First-principles data

Formula & Symmetry & Case & Theory & Mean atomic volume [Å^3/atom] & lab value \\
\hline
InS (indium(II) sulfide) & R3̄m & - & r2SCAN+rVV10 & 26.4 & InS (Pnnm): volume 23.29 Å³/atom (diffraction) \\
Zr₃TiO & Pm3̄m & - & DFT-HSE06 & 17.8 & - \\
Cd₂OS & P3m1 & P = 2 GPa & optPBE-vdW & 20.9 & - \\
CsLiCdTe₂ & I4̄m2 & - & LAK & 36.1 & - \\
AlB3N3Sb & R3m & - & DFT-PBEsol & 9.8 & - \\
AlAu₂Cu₉ & P3̄m1 & - & DFT-r2SCAN & 12.8 & - \\
ordered Hg₀.₈Zn₀.₂Se₀.₄Te₀.₆ & R3m & -1% (112̄0) biaxial strain & GAM & 34.9 & - \\
Sr₂PbSnO₆ & P2₁/c & P = 8 GPa & DFT-HSE06 & 13.2 & - \\
K₃Tl₂InI₆ & Cm & - & DFT-r2SCAN & 44.5 & - \\
Cu₅Si (pentacopper silicide) & P6̄2m & - & DFT-HSE06 & 12.0 & - \\
ordered In₀.₅Al₀.₅P₀.₅Sb₀.₅ & R3m & [11̄00] axis strained uniaxially by +2.4% & DFT-PBEsol & 27.4 & - \\
MgAs2 & I4122 & - & optB86b-vdW & 24.1 & - \\
AgHg2InSe3S & Cm & - & DFT-r2SCAN & 27.9 & - \\
Zr3In & P63/mmc & - & r2SCAN+SOC & 22.4 & Zr3In (Pm-3m): volume 22.18 Å³/atom (diffraction) \\
ordered Ta₀.₂₅Nb₀.₇₅Pd₂ & C2/m & - & DFT-PBEsol & 15.3 & - \\
RaBe₂P₂ & I4/mmm & - & DFT-PBEsol & 18.2 & - \\